Calculated properties

- tetragonal KIr4Si4 (P4/mmm, No. 123): r²SCAN calculated bandgap energy 0.0 eV
- monoclinic ordered BaSn0.5Si0.5As2 (C2/c, No. 15): r²SCAN volumetric mass density 5.04 g/cc, energy above the lowest-energy combination of other phases 5 meV atom⁻¹, cohesive energy Ec 3.73 eV atom⁻¹
- tetragonal AlGeAsO6 (P42nm, No. 102), fluorine in an interstitial position (F_i): the study of a defect (r²SCAN, against HSE06's band edges) defect formation energy (DFE) with EF at the center of the band gap, under defect-favoring growth conditions 5.81 eV, fluorine interstitial defect formation energy relative to the pure element, with the Fermi level at midgap 3.01 eV
- Cd8Zn24OTe31 (R3m): r²SCAN E_form -0.6 eV atom⁻¹
- LiInSe2 (I41/amd): HSE06 calculated bandgap energy 1.1 eV [measured: LiInSe2 (Pna21): band gap 2.8 eV (295 K, optical absorption)]
- hexagonal Mg4Zn3O7 (P63, No. 173): HISS HISS-predicted energy gap 4.96 eV, calculated excess of the smallest direct bandgap over the fundamental bandgap at the HISS level 0.00 eV
- ZnPt11Sn12Te12 (P1): r²SCAN+rVV10 volumetric mass density 10.24 g/cc, energy above the lowest-energy combination of other phases 42 meV atom⁻¹, cohesive energy Ec 4.43 eV atom⁻¹, DOS at the Fermi level 0.22 per eV per atom
- CuZn6Be8InS16 (R3m): r²SCAN bulk modulus B 84 GPa